When SrPd2P2 in I4/mmm is calculated with PBEsol, the bulk modulus B is 119 GPa. We ran PBEsol on cubic NiP2 in Pa-3 and found that its atomic volume is 13.1 Å³ per atom. Experimentally, NiP2 (C2/c) has a volume of 14.50 Å³/atom (diffraction). When AlBAs2 in R3m is calculated with PBEsol (remark: without LO-TO splitting), the highest optical phonon frequency at Γ is 632 cm⁻¹. When LaPbTe2 in P4/mmm is calculated with LDA, the calculated band gap Eg is 0.00 eV. When rutile RuO2 (+0.75% uniaxial strain parallel to [110]) is calculated with PBEsol, the electron-phonon interaction constant lambda is 1.127 and the average distance an electron travels between collisions at 300 K is 4.241 nm. We ran PBEsol on cubic Mg2Sn (+2% (001) biaxial strain) and found that its lowest optical phonon frequency at Γ (imaginary shown as negative) is 180.6 cm⁻¹. We ran r2SCAN on BP in P6_3/mmc and found that its mean density of states in a window of roughly ±0.2 eV centred on EF is 0.251 states/eV per atom and its ⟨vF⟩ is 11.23 10⁵ m/s. We ran HSE06 on ZnS in P6_3/mmc and found that its calculated band gap Eg is 1.48 eV. Experiment gives ZnS (sphalerite, F-43m) a band gap of 3.6 eV.